Computed values

Within vdW-DF-C09, CoTe2 (P-3m1) is found to have a mean atomic volume of 22.4 Å^3/atom. In experiments on CoTe2 (Pnnm), the volume is 21.60 Å³/atom (diffraction).
Ga5AlN6 (P31m) was studied in PET-OMAD-S (machine-learned potential), where its mean atomic volume equals 11.2 Å^3/atom.
Within PET-MAD-S 1.6+D3(BJ) (machine-learned potential), 1T-hafnium disulfide (No. 164) is found to have a mean atomic volume of 22.4 Å^3/atom.
Within r2SCAN meta-GGA, cubic Cd4SO3 (No. 221) is found to have a mean atomic volume of 14.9 Å^3/atom.